RaNiO3 [P63/mmc] was studied in r2SCAN meta-GGA, where its density equals 7.90 g/cm³ and its cohesive energy equals 4.83 eV/atom.
NaTaSe2 [P63/mmc] was studied in r2SCAN meta-GGA, where its density equals 7.45 g/cm³, its energy above competing phases equals -5 meV/atom and its cohesive energy equals 4.62 eV/atom.
Within r²SCAN+rVV10, CsH (cesium hydride) [Pm-3m] is found to have a volume of 37.7 Å³ per atom. Experiment gives CsH (Fm-3m) a volume of 32.40 Å³/atom (diffraction).
Within r2SCAN meta-GGA, CoNi5 intermetallic [C2/m] is found to have a net magnetic moment of 0.92 μB per atom.
Within DFT (PBE), Sc3Ni3As2P [P-62m] is found to have a volume of 15.0 Å³ per atom.
Li2MgSiS4 [Pmn2_1] was studied in r²SCAN+rVV10, where its volume equals 19.9 Å³ per atom.
lithium manganese scandium sulfide (LiMnScS3) [P6_322] was studied in a study of an altermagnet's splitting in HSE06 (with r²SCAN+rVV10's k-mesh correction), where its mean altermagnetic splitting in HSE06 equals 0.099 eV.
Hg2IBr [I4mm] was studied in r²SCAN+D4, where its net magnetic moment equals 0.00 μB per atom.
Ti4Nb9 intermetallic [I4/m] was studied in r2SCAN meta-GGA, where its volume equals 17.7 Å³ per atom.
Ni3Pb2Bi2 [R-3m] was studied in r2SCAN meta-GGA, where its calculated band gap equals 0.00 eV.
Within DD-r²SCANH with spin-orbit coupling, bismuth tantalum oxide (Bi3TaO7) [P-1] is found to have an excess of the least direct gap over the band gap by DD-r2SCANH of 0.07 eV.
Within r²SCAN+U, FeO [Pnma] is found to have a largest atomic moment of 3.30 μB, a magnetisation of 0.00 T and a lead of parallel spins over the best other order of -71 meV per magnetic atom. Measurements on FeO (Fm-3m) find an ordered moment of 4.03 μB (for Fe, for the composition Fe₀.₉₉O, at 8 K, by neutron diffraction, on a powder).